First-principles data

compound; symmetry; functional; volume [Å³/atom]; expt.
Bi₄S₃; C2/m, no. 12; rev-vdW-DF2; 28; Bi4S3 (R-3m): volume 27.83 Å³/atom (diffraction)
Co₂AsTe₂; P6₃/mmc, no. 194; r2SCAN+D3(BJ); 19; -
Sc5SiSe4; I4/m; PET-OMAD-S (machine-learned potential); 20; -
HfSc5Ru8In2; P2/m; DFT-r2SCAN; 16; -